1. AlSb (aluminium antimonide), (110) slab, slab thickness = 13.2 Å: PBE+D3(BJ) valence band maximum below the vacuum level 4.84 eV; vs lab value: ionisation energy 5.22 eV ((110) face)
2. TlGaTe2 (I4/mcm), (101) surface, 5.3 Å film: HSE06@PBE valence band maximum below the vacuum level 5.12 eV
3. CuPt-ordered AsIn₂P, (11-20) slab, slab thickness = 4.2 Å: PBEsol valence band maximum below the vacuum level 5.25 eV
4. antifluorite dilithium telluride (Fm-3m), (111) slab, slab thickness = 14.9 Å: LDA valence band maximum below the vacuum level 4.75 eV
5. LuF₃ (lutetium(III) fluoride) (P-3m1), (10-10) slab, slab thickness = 10.1 Å: PBE valence band maximum below the vacuum level 8.73 eV
6. In5P3Sb2 (Imm2), (100) surface, 6.5 Å film: r2SCAN+D3(BJ) valence band maximum below the vacuum level 5.19 eV
7. CrGeTe₃ (R-3), two-dimensional crystal, 1L nanosheet: r2SCAN+rVV10 valence band maximum below the vacuum level 5.04 eV
8. wurtzite aluminium arsenide, (10-10) slab, slab thickness = 13.8 Å: HSE06 valence band maximum below the vacuum level 5.77 eV; vs lab value: AlAs (F-43m): ionisation energy 6 eV